2H-tungsten diselenide by r²SCAN+D3(BJ) (remark: without LO-TO splitting) → highest zone-center phonon 311 cm⁻¹; vs experimental value: highest zone-centre phonon = 310 cm⁻¹ (resonant Raman scattering)
LaZnSi [P-6m2] by GGA-PBEsol (remark: without LO-TO splitting) → highest zone-center phonon 326 cm⁻¹
WTi [Cmm2] by HLE17 → density of states within about 0.2 eV of the Fermi level 1.471 states/eV per atom
HgCd4SeTe4 [R3m] by PET-OMat-S (machine-learned potential) → shear modulus (Hill average) 13.76 GPa, Young's modulus (Hill average) 36.54 GPa, elastic constant C11 57.65 GPa, elastic constant C12 25.90 GPa, elastic constant C13 22.58 GPa, elastic constant C33 61.42 GPa
Mg2Hg2Se3Te [P-4m2], under biaxial strain of -1.6% in the (100) plane by LDA → lowest optical phonon at the zone centre (negative if imaginary) 13.34 cm⁻¹
CsCl-type HgLu [Pm-3m] by PET-OMAD-S (machine-learned potential) → longitudinal speed of sound in a polycrystal 2.901 km/s, transverse speed of sound in a polycrystal 1.454 km/s, elastic Debye temperature 170.4 K
ScPdP [F-43m] by v2-sregTM → computed band gap 0.6 eV
AlGa2BN4 [P3m1] by r²SCAN+SOC → hole mass (harmonic mean over directions) 0.624 m_e
Ag3BaSi [I4mm] by HSE → lowest optical phonon at the zone centre (negative if imaginary) 27.32 cm⁻¹
AlPd6Ta [P4/mmm] by r²SCAN (remark: without LO-TO splitting) → highest zone-center phonon 229 cm⁻¹
W3Mo5 [P4/mmm] by r²SCAN → resistivity from phonons at 300 K (in the basal plane) 5.758 μΩ cm, resistivity from phonons at 300 K (along c) 6.557 μΩ cm, electron-phonon coupling constant λ 0.327, electrons' mean free path at 300 K 14.65 nm
SrCa2LaNi [P4/mmm] by HSE → lowest optical phonon at the zone centre (negative if imaginary) 57.78 cm⁻¹
Sb3GaS4Te2 [Cm], at the lattice parameters of In3GaS4Te2 by r²SCAN → lowest optical phonon at the zone centre (negative if imaginary) 28.15 cm⁻¹
TiRhSi [P63/mmc] by OFR2 → formation energy -0.9 eV per atom
Al3Hf6CN2 [C2/m] by BEEF-vdW → formation energy -0.9 eV per atom
ZrRuTe [F-43m] by DSH → computed smallest direct gap 1.526 eV
InAuNiPd [Pmmm], under biaxial strain of -2% in the (001) plane by HSE (remark: doubtful) → mean Fermi velocity 6.881 10⁵ m/s
CdZnSn2Sb4 [I-4] by HISS → computed band gap 0.7 eV
Ga4HgSb4Te [R3m], +2% uniaxial deformation along [11-20], cell otherwise fixed by r²SCAN (remark: doubtful: differences from other cells or methods may come from unequal k-meshes, smearings or other settings; without LO-TO splitting) → highest zone-center phonon 218 cm⁻¹
Ruddlesden-Popper Sr2TiO4 [I4/mmm] by GGA-PBEsol (remark: without LO-TO splitting) → highest zone-center phonon 558 cm⁻¹; vs experimental value: highest zone-centre phonon = 578 cm⁻¹ (powder, Raman)
silica [Ibam] by HSE (remark: doubtful: it includes the strain energy of another functional's geometry) → formation energy -2.9 eV per atom; vs experimental value: SiO2 (alpha quartz, P3121): formation enthalpy = -910.94 kJ/mol
Sn3Si5 [R3m] by r²SCAN → computed smallest direct gap 0.217 eV
PtTe [R-3m] by r²SCAN+D3(BJ) → lowest optical phonon at the zone centre (negative if imaginary) 88.25 cm⁻¹
Sn3Ge2S10 [P-3m1], -1.6% biaxial strain in the (0001) plane by rev-vdW-DF2 → volume 21 Å³ per atom